DFT results

According to DFT-r2SCAN, BeTe2Zn (space group P3m1, no. 156) has a V/N of 25.6 A^3/atom.

According to DFT-r2SCAN, AgBr6Na2Tl (space group R3, no. 146) has a highest zone-center phonon frequency of the computed cell of 158.4 cm-1.

At the DFT-r2SCAN level, NiRhRu2 (space group P2/m, no. 10) shows a V/N of 12.9 A^3/atom.

At the r²SCAN+SOC level, ordered In2.5Ga0.5S4 (space group I-4, no. 82) shows a D(E) averaged from about 0.4 eV below to about 0.4 eV above EF of 0.251 states/eV per atom.

According to GW (G0W0 from r²SCAN), barium cadmium tantalate (space group P-3m1, no. 164) has a calculated minimum direct energy gap of 5.489 eV.

According to DFT-HSE06, Cd4PbS3Se2 (space group C2/m, no. 12) (remark: doubtful: it includes the strain energy of another functional's geometry) has an E_form of -0.62 eV/atom.

According to DFT-PBEsol, RuSi3Sr (space group I4mm, no. 107) (on the lattice of SrRuGe3) has an electron-phonon resistivity at 300 K of 66.4 μΩ cm.

According to PBEsol+D3(BJ), AgInS4Zn2 (space group I-42m, no. 121) has a calculated minimum direct energy gap of 1.196 eV.

According to DFT-r2SCAN, CuMgZn2 (space group Cmmm, no. 65) has an E_form of -0.04 eV/atom.

According to DFT-PBEsol, AgCuGa2O4 (space group P-6m2, no. 187) (remark: doubtful) has a direction-averaged hole mass mh (harmonic mean) of 4.792 m_0.

At the DFT-r2SCAN level, ordered Cd0.75Mg0.25Se0.25Te0.75 (space group Pmm2, no. 25) shows an E_form of -0.73 eV/atom.

According to DFT-r2SCAN, Ag2Pd3Sn2 (space group R3m, no. 160) has an electron-phonon resistivity at 300 K of 10.6 μΩ cm.

According to SevenNet-0 (machine-learned potential), Sr2CaRuS6 (space group I4/m) (remark: without LO-TO splitting) has a top zone-centre optical mode of 321 cm-1.

According to HSE03, ScCuSSe (space group P3m1) (on the lattice of LuCuSSe) has a calculated minimum direct energy gap of 2.155 eV.

According to DFT-r2SCAN, ordered In0.5Al0.5P0.75As0.25 (space group P-4m2, no. 115) (+3% uniaxial strain along [110]) has a lowest q = 0 optical phonon frequency ν_opt (minus sign if imaginary) of 54.20 cm-1.

At the PET-OMAD-S (machine-learned potential) level, WMoCuPt (space group Pmmm) shows an E_form of 0.00 eV/atom.

According to MS-B86bl, F8SnSr2 (space group C2/m, no. 12) has a V/N of 16.9 A^3/atom.

According to DFT-r2SCAN, AgI6K2Y (space group R3, no. 146) has a lowest q = 0 optical phonon frequency ν_opt (minus sign if imaginary) of 27.72 cm-1, a mean electronic dielectric constant ε∞ of 3.812, a direction-averaged n(0) of 1.952 and a double refraction (ne − no) of 0.006.

At the HSE06+D3 level, Se2Te (space group R-3m, no. 166) (+0.5% uniaxial strain along [1-100]) shows a V/N of 28.2 A^3/atom.

According to DFT-PBEsol, VPt (space group P4/mmm) (+2% biaxial strain in the (001) plane, other dimensions held) (remark: without LO-TO splitting) has a top zone-centre optical mode of 207 cm-1.

At the revTPSS level, As2Cu3Y (space group P-3m1, no. 164) (remark: doubtful: it includes the strain energy of another functional's geometry) shows an E_form of -0.53 eV/atom.

According to SCAN+rVV10, MgTiZnGa (space group Pmmm) has a V/N of 15.7 A^3/atom.

At the AM05 level, GeTi3 (space group Pm-3n, no. 223) (remark: doubtful: it includes the strain energy of another functional's geometry) shows an E_form of -0.48 eV/atom.

At the DFT-r2SCAN level, B5N3Sb2 (space group Imm2, no. 44) shows a D(E) averaged from about 0.2 eV below to about 0.2 eV above EF of 0.140 states/eV per atom.

At the DFT-PBEsol level, rock-salt barium monotelluride (-1.5% biaxial strain in the (001) plane) shows a V/N of 40.9 A^3/atom. Experiment gives unstrained BaTe (Fm-3m) a volume of 42.62 Å³/atom (diffraction).

According to PET-OMat-S+D3(BJ) (machine-learned potential), wolframite-type ScTaO4 (space group P2/c) (+2% uniaxial strain along [100], other dimensions held) has a strain energy per atom of 3.992 meV atom⁻¹ and a uniaxial stress (tension positive) of 5.397 GPa.

According to mTASK, elemental gallium (space group Cmcm, no. 63) (at 9 GPa) has a D(E) averaged from about 0.2 eV below to about 0.2 eV above EF of 0.266 states/eV per atom and a Fermi-surface average of vF of 16.47 10⁵ m/s.

According to DFT-PBEsol, GeSr4Te5 (space group I4/mmm, no. 139) has a direction-averaged hole mass mh (harmonic mean) of 0.384 m_0, a GH of 22.54 GPa, a Hill Young's modulus EH of 56.41 GPa, an elastic modulus C11 of 68.01 GPa and an elastic modulus C12 of 36.33 GPa.

At the DFT-r2SCAN level, AlZn3 (space group C2/m, no. 12) (+2% biaxial strain in the (010) plane, other dimensions held) (remark: doubtful) shows a strain energy per atom of 7.810 meV atom⁻¹.

At the DFT-PBEsol level, BiMg2O6Sb (space group R-3, no. 148) shows a lowest q = 0 optical phonon frequency ν_opt (minus sign if imaginary) of 106.4 cm-1, a mean electronic dielectric constant ε∞ of 4.595, a direction-averaged n(0) of 2.144 and a double refraction (ne − no) of 0.213.

At the DFT-HSE06 level, In2MgO6Si (space group R-3, no. 148) shows a calculated minimum direct energy gap of 3.863 eV.

According to r²SCAN+D3(BJ), rock-salt indium(II) selenide (remark: doubtful) has an E − E(R3m) of 100.9 meV atom⁻¹.